Calculated properties

With DFT-r2SCAN, we obtain for LiVSe2 (R3m) a volume of 17.0 Å³/atom.

With vdW-DF, we obtain for Sn substituting for Pb (site 1 of 2) in SrCaPb2Te4 (P2/m) (1 in 8) a calculated max. energy gap near E_F of 1.665 eV and a calculated HOMO-LUMO energy gap ΔE_HL of 1.665 eV.

Calculations on intermetallic La2Ir2Ni(100) surface (No. 71) (film 4.3 angstroms in thickness) with MS0 yield a D(E) averaged from about 0.2 eV below to about 0.2 eV above E_F of 0.857 states/eV per atom.

Calculations on the Cd_{Sc} defect (site 1 of 2) in lutetium scandium oxide Lu3ScO6 (No. 148) (substituted fraction x = 1/4) with DFT-r2SCAN yield an a-axis lattice constant of 9.320 Å, a cell parameter along the c axis of 10.88 Å, a mean dopant–neighbour distance over the 6 closest atoms of 2.217 Å and a change in average atomic volume of 1.088 %.

With WC+SOC, we obtain for intermetallic WCr3(110) surface (No. 225) (film 10.3 angstroms in thickness) a work function Φ of 4.85 eV.

With SOGGA, we obtain for CuGa2AsSe2 (Cmc21) (remark: doubtful: it includes the strain energy of another functional's geometry) an enthalpy of formation of -0.28 eV atom⁻¹.

Calculations on the (001) surface of Sc3Zr2Co2 (C2/m) (7.4 Å film) with DFT-HSE06 (remark: doubtful: it includes the strain energy of another functional's geometry) yield a specific surface energy of 1.55 J/m^2.

With PBEsol+DMFT, we obtain for the Cl_{O} defect (site 1 of 4) in hafnium tungsten ruthenium oxide HfW2RuO8 (No. 35) (substituted fraction x = 1/16) a maximum long-time d-shell magnetic moment in the paramagnetic phase of 0.256 μB and an instantaneous d-shell moment (maximum over sites) of 1.421 μB.

With PBEsol+SOC, we obtain for the Ta_{V} defect (site 2 of 2) in intermetallic V4MnIr5 (No. 123) (25% Ta doping) a D(E) averaged from about 0.4 eV below to about 0.4 eV above E_F of 1.076 states/eV per atom, a total spin magnetic moment of the cell of 2.849 μB, a largest local magnetic moment (spin contribution) of 2.772 μB and a maximum on-site orbital magnetic moment (absolute value) of 0.036 μB.

With BEEF-vdW, we obtain for a (010)-oriented surface of mercury zinc oxide HgZn2O3 (No. 43) (film 10.2 angstroms in thickness) a calculated direct band gap of 0.648 eV.

Calculations on cesium fluoroborate (CsBF4) (No. 62) with DFT-HSE06 yield a calculated E_g of 9.81 eV.

With DFT-HSE06, we obtain for a (001)-oriented surface of scandium copper silicide ScCu2Si (No. 63) (film 9.5 angstroms in thickness) (remark: doubtful) a work function Φ of 3.89 eV.

With DFT-PBEsol, we obtain for C1 Ge1 Si8 (No. 8) an a-axis lattice constant of 6.431 Å, a unit-cell edge length b of 3.717 Å, a cell parameter along the c axis of 15.45 Å, a ρ of 2.808 g/cm³, an average nearest-neighbour interatomic distance of 2.221 Å and a mean interatomic distance between germanium and its 4 nearest neighbouring atoms of 2.341 Å.

With DFT-PBEsol, we obtain for the Lu_{Ba} defect in barium tungsten oxide Ba3W2O9 (No. 167) (substituted fraction x = 1/6) a total spin magnetic moment of the cell of 1 μB and a largest local magnetic moment (spin contribution) of 0.128 μB.

With r2SCAN+D3(BJ), we obtain for CuC2N3 (Cmcm) a unit-cell edge length b of 5.817 Å and a cell parameter along the c axis of 15.62 Å. In experiments on it, a = 3.563, b = 6.111, c = 15.259 Å (293 K, powder X-ray diffraction, on the paper's own axes).

Calculations on intermetallic Mg4Cu2Zn(0001) surface (No. 166) (film 21.1 angstroms in thickness) with r2SCAN+D3(BJ)-ATM yield a D(E) averaged from about 0.2 eV below to about 0.2 eV above E_F of 0.319 states/eV per atom.

Calculations on ordered YPt5Al0.5Ga1.5 (No. 38) with DFT-r2SCAN yield a D(E) averaged from about 0.4 eV below to about 0.4 eV above E_F of 0.237 states/eV per atom and an E_mix (ref. YPt5Al2 and YPt5Ga2, both I4/mmm) of 0.596 meV per atom.

With SevenNet-l3i5 (machine-learned potential), we obtain for a (100)-oriented surface of barium molybdenum iron phosphide BaMoFeP2 (No. 119) (film 7.7 angstroms in thickness) a specific surface energy of 0.91 J/m^2.

With DFT-HSE06, we obtain for a (110)-oriented surface of thallium indium fluoride TlInF3 (No. 12) (film 8.4 angstroms in thickness) a calculated direct band gap of 3.823 eV.

With r2SCAN0, we obtain for the V_{B}^{×} defect (site 2 of 2) in B3 Cd5 F1 O9 (No. 8) (36 atoms/cell) a calculated HOMO-LUMO energy gap ΔE_HL of 3.467 eV, a total spin magnetic moment of the cell of 1 μB and a largest local magnetic moment (spin contribution) of 0.385 μB.

Calculations on the Au_{Zn} defect in intermetallic Ca2Zn3Al (No. 194) (substituted fraction x = 1/18) with rev-vdW-DF2 yield a D(E) averaged from about 0.4 eV below to about 0.4 eV above E_F of 0.415 states/eV per atom.

Calculations on intermetallic Mn2RhGa (No. 216) with PBEsol+DMFT (remark: not the ground state) yield a maximum long-time d-shell magnetic moment in the paramagnetic phase of 3.469 μB and an instantaneous d-shell moment (maximum over sites) of 3.655 μB.

With DFT-r2SCAN, we obtain for a (010)-oriented surface of copper germanium sulfide (Cu2GeS3) (No. 44) (film 22.1 angstroms in thickness) an average nearest-neighbour interatomic distance of 2.226 Å, a z_max − z_min of the slab's atomic positions of 20.48 Å and a shortest nearest-neighbor distance of 2.186 Å.

With DFT-HSE06, we obtain for a (110) film of magnesium metagermanate (MgGeO3) (thickness of about 8 Å, with substitution of the outermost O by Se) (remark: doubtful) a calculated direct band gap of 0.711 eV.